DFT results

When Ag (Fm-3m) ((111) in-plane biaxial strain of +0.75%) is calculated with LAK (remark: doubtful: the k-mesh, or the interpolation on it, may be too coarse), the volume is 19.5 Å³/atom. As measured, unstrained Ag (Fm-3m) has a volume of 17.05 Å³/atom (293 K, diffraction).

We ran WC on PbSiGe2 (Amm2) (+1.6% uniaxial strain along [100]) and found that its density of states within about 0.2 eV of the Fermi level is 0.078 states/eV per atom.

We ran r2SCAN on Hf2Ni3CuGa2 (P3m1) ([0001] axis strained uniaxially by +0.75%) and found that its density of states within about 0.2 eV of the Fermi level is 0.370 states/eV per atom, its energy relative to the unstrained cell is 0.591 meV/atom and its uniaxial stress, positive in tension is 1.792 GPa.

When InGaAl3Sb5 (R3m) (ordered, space group R3m, 29% unlike pairs) is calculated with PET-MAD-S 1.6 (machine-learned potential), the volume is 30.4 Å³/atom.

When MgZr2Pt9 (P4/mmm) ((110) in-plane biaxial strain of +2%) is calculated with r2SCAN, the strain normal to the (110) plane is -1.486 %.

When cubic TiAl3 ((001) in-plane biaxial strain of +0.75%) is calculated with EAM (force field), the energy relative to the unstrained cell is 0.968 meV/atom and the mean in-plane stress, positive in tension is 1.219 GPa.

When BeAg2SnTe3S (P1) is calculated with r2SCAN, the onset of strong absorption (10 per μm) is 1.482 eV, the reflectance at 589 nm is 24.83 %, the refractive index at 589 nm is 2.597, the extinction coefficient at 589 nm is 0.938, the refractive index at 193 nm is 1.658 and the extinction coefficient at 193 nm is 1.948.

When 1T'-TaTe2 (C2/m) ((100) in-plane biaxial strain of +1.5%) is calculated with rev-vdW-DF2, the theoretical band gap is 0.00 eV. Experiment gives unstrained TaTe2 (C2/m) a band gap of 0 eV (metallic, no gap).

We ran PBEsol on TiHf2NbO8 (Cm) ([001] axis strained uniaxially by +1.2%) and found that its theoretical band gap is 0.00 eV.

We ran MGGAC on Sn6Se5S (P-62m) and found that its density of states within about 0.4 eV of the Fermi level is 0.148 states/eV per atom.

We ran HSE06 on LaCuP (P63/mmc) (in the LaPdP lattice) and found that its theoretical band gap is 0.00 eV.

When Ta2WN3 (P-6) is calculated with PET-OMat-S (machine-learned potential), the volume is 11.3 Å³/atom.